[PBE] ZrTiO4 (zirconium titanate) [I-4m2]: volume per atom = 13.1 A^3/atom
[SevenNet-l3i5 (machine-learned potential)] CsYO2 [P6_3/mmc], at a pressure of 1.5 GPa: volume per atom = 18.6 A^3/atom
[PBE] Mg6FeNiO8 [Fm-3m] (remark: not the ground state): volume per atom = 9.6 A^3/atom
[r2SCAN] Th2N2BrCl [P2_1/m]: volume per atom = 20.6 A^3/atom
[PBEsol] AuAg2PdIn [R3m], (0001) in-plane biaxial strain of -3.6%: volume per atom = 16.7 A^3/atom
[PET-MAD-S 1.6 (machine-learned potential)] HfNbCN [R3m]: volume per atom = 11.6 A^3/atom
[LDA] HfNb2TiC4 [C2/m]: volume per atom = 10.9 A^3/atom
[LDA] Al2PAs [R3m]: volume per atom = 21.1 A^3/atom
[rev-vdW-DF2] CrVAs2Cl2 [P-6m2]: volume per atom = 17.9 A^3/atom
[LDA] HfNbTa2Si2 [Amm2], at a pressure of 6 GPa: volume per atom = 15.8 A^3/atom
[LDA] HfVSiO6 [P3m1], at a pressure of 10 GPa: volume per atom = 8.6 A^3/atom
[GFN1-xTB (tight binding)] HfTi3O8 [Cmmm]: volume per atom = 9.7 A^3/atom
[r2SCAN] WZ gallium arsenide, [0001] axis strained uniaxially by +1.5%: volume per atom = 23.1 A^3/atom; vs experiment: unstrained GaAs (F-43m): volume 22.59 Å³/atom (diffraction)
[LDA] ScGaAl2N4 [P-42m]: volume per atom = 11.3 A^3/atom
[PBEsol] Sr2TiSnO6 [P4/mmm], P4/mmm-ordered, unlike-pair fraction 33%: volume per atom = 12.6 A^3/atom
[r2SCAN] ThIrGa [P-62m]: volume per atom = 20.5 A^3/atom
[PBE+D3(BJ)] InAlO3 [Pm-3m]: volume per atom = 10.1 A^3/atom
[r2SCAN+D3(BJ)] bismuthinite (bismuth(III) sulfide), (001) in-plane biaxial strain of +2.4%: volume per atom = 25.8 A^3/atom; vs experiment: unstrained Bi2S3 (Pnma): volume 25.36 Å³/atom (diffraction)
[LDA] Ge2Bi2Te5 [Cm], (001) in-plane biaxial strain of -0.8%: volume per atom = 30.7 A^3/atom
[rVV10] RbKAl2F8 [Cmmm]: volume per atom = 13.6 A^3/atom
[PBE] BaZrTe3 [P6_3/mmc]: volume per atom = 35.1 A^3/atom
[PBE] Al3InN2As2 [P3m1], P3m1-ordered, unlike-pair fraction 6%: volume per atom = 17.7 A^3/atom
[r2SCAN+D3(BJ)] W4SSe7 [P3m1]: volume per atom = 20.2 A^3/atom
[r2SCAN] A15 niobium-germanium [Pm-3n]: volume per atom = 17.0 A^3/atom; vs experiment: volume 17.25 Å³/atom (diffraction)